{"compound": "Ag2Na", "space_group": "Fd-3m", "method": "revTPSS", "ΔH_f [eV per atom]": 0.02}
{"compound": "MoAs2Te2", "space_group": "P3m1", "method": "r2SCAN+rVV10", "ΔH_f [eV per atom]": -0.17}
{"compound": "AlReSi", "space_group": "P4/nmm", "method": "HSE06", "ΔH_f [eV per atom]": -0.61}
{"compound": "PtNiMg2Ca8", "space_group": "P422", "method": "r2SCAN", "ΔH_f [eV per atom]": -0.17}
{"compound": "MgP8Te", "space_group": "P21/m", "method": "r2SCAN+rVV10", "ΔH_f [eV per atom]": -0.17}
{"compound": "PdZnCu2O4", "space_group": "Cmmm", "method": "r2SCAN+U", "ΔH_f [eV per atom]": -0.96}
{"compound": "Re4CaSi2", "space_group": "P42/mnm", "method": "r2SCAN", "ΔH_f [eV per atom]": -0.35}
{"compound": "Cu3CsO2", "space_group": "P-3m1", "method": "HSE06", "ΔH_f [eV per atom]": -0.79}
{"compound": "InSb2O6", "space_group": "P-31m", "method": "r2SCAN+rVV10", "ΔH_f [eV per atom]": -1.55}
{"compound": "W3Ni2Cs2O12", "space_group": "P213", "method": "r2SCAN", "ΔH_f [eV per atom]": -2.12}
{"compound": "Bi2Ca5O5", "space_group": "P4/mmm", "method": "rev-vdW-DF2", "ΔH_f [eV per atom]": -2.57}
{"compound": "Bi6HfTe2", "space_group": "P-3m1", "method": "r2SCAN+D4", "ΔH_f [eV per atom]": -0.28}
{"compound": "InAsSe3", "space_group": "Cm", "method": "r2SCAN+rVV10", "ΔH_f [eV per atom]": -0.39}
{"compound": "HgBiBa2O6", "space_group": "I4/m", "method": "r2SCAN", "ΔH_f [eV per atom]": -1.66}
{"compound": "tetrafluorophosphorane", "space_group": "P212121", "method": "r2SCAN+rVV10", "ΔH_f [eV per atom]": -2.28}
{"compound": "Ta2SnO6", "space_group": "Cm", "method": "HSEsol", "ΔH_f [eV per atom]": -2.64}
{"compound": "Hf2Ra2Si3O12", "space_group": "P213", "method": "r2SCAN", "ΔH_f [eV per atom]": -3.38}
{"compound": "higher manganese silicide Mn4Si7", "method": "r2SCAN+rVV10", "ΔH_f [eV per atom]": -0.28, "experiment": "formation enthalpy -308.5 kJ/mol (298 K)"}
{"compound": "thallous tetrafluoroborate", "space_group": "Pnma", "method": "r2SCAN+rVV10", "ΔH_f [eV per atom]": -2.84}
{"compound": "lanthanum oxysulphide", "space_group": "Amm2", "method": "r2SCAN", "ΔH_f [eV per atom]": -3.39, "experiment": "La2O2S (P-3m1): formation enthalpy -1724 kJ/mol (powder, average of compiled experimental values)"}
{"compound": "NiBi2O6", "space_group": "Pbcn", "method": "r2SCAN+U", "ΔH_f [eV per atom]": -1.05}
{"compound": "Be3As2Se2", "space_group": "I41/amd", "method": "r2SCAN", "ΔH_f [eV per atom]": -0.61}
{"compound": "barium zirconium trisulfide", "space_group": "P63/mmc", "method": "r2SCAN+U", "ΔH_f [eV per atom]": -2.10}
{"compound": "InPrRb2Cl6", "space_group": "P21/c", "method": "r2SCAN+rVV10", "ΔH_f [eV per atom]": -2.19}
{"compound": "TiP-type hafnium monophosphide", "space_group": "P63/mmc", "method": "r2SCAN", "ΔH_f [eV per atom]": -1.44}
{"compound": "W8N", "space_group": "Fmm2", "method": "r2SCAN", "ΔH_f [eV per atom]": -0.03}
{"compound": "cotunnite hafnium(IV) oxide", "method": "r2SCAN", "ΔH_f [eV per atom]": -3.69, "experiment": "HfO2 (monoclinic, P21/c): formation enthalpy -1144.7 kJ/mol (298 K)"}
{"compound": "Pd4CuH4", "space_group": "I4/m", "method": "PBEsol", "ΔH_f [eV per atom]": -0.13}
{"compound": "Cu3Ge5P6", "space_group": "I-43m", "method": "r2SCAN", "ΔH_f [eV per atom]": -0.03}
{"compound": "BaCaNi2H6", "space_group": "Fm-3m", "method": "PBEsol", "ΔH_f [eV per atom]": -0.44}
{"compound": "BiAsSe3", "space_group": "Pnma", "method": "r2SCAN+rVV10", "ΔH_f [eV per atom]": -0.25}
{"compound": "HfTeSe", "space_group": "P3m1", "method": "r2SCAN", "ΔH_f [eV per atom]": -1.28}